DFT results

compound, symmetry, case, method, calculated energy band gap [eV], lab value
C2H7N3O2, P-1, -, optB86b-vdW, 3.6, -
Au2Co7, #162, -, HSE, 0.0, -
GeMgN2, #166, +1% uniaxial strain along [1-100], WC, 2.4, "GeMgN2 (Pna21): band gap 4.28 eV (film, optical transmittance)"
TiPd2, I4/mmm, -3% uniaxial strain along [100], MS2, 0.0, -